DFT results

UMoC₂ (space group Pnma, No. 62) by r²SCAN → average volume per atom 12 Å^3/atom; vs observed: volume 12.54 Å³/atom (diffraction)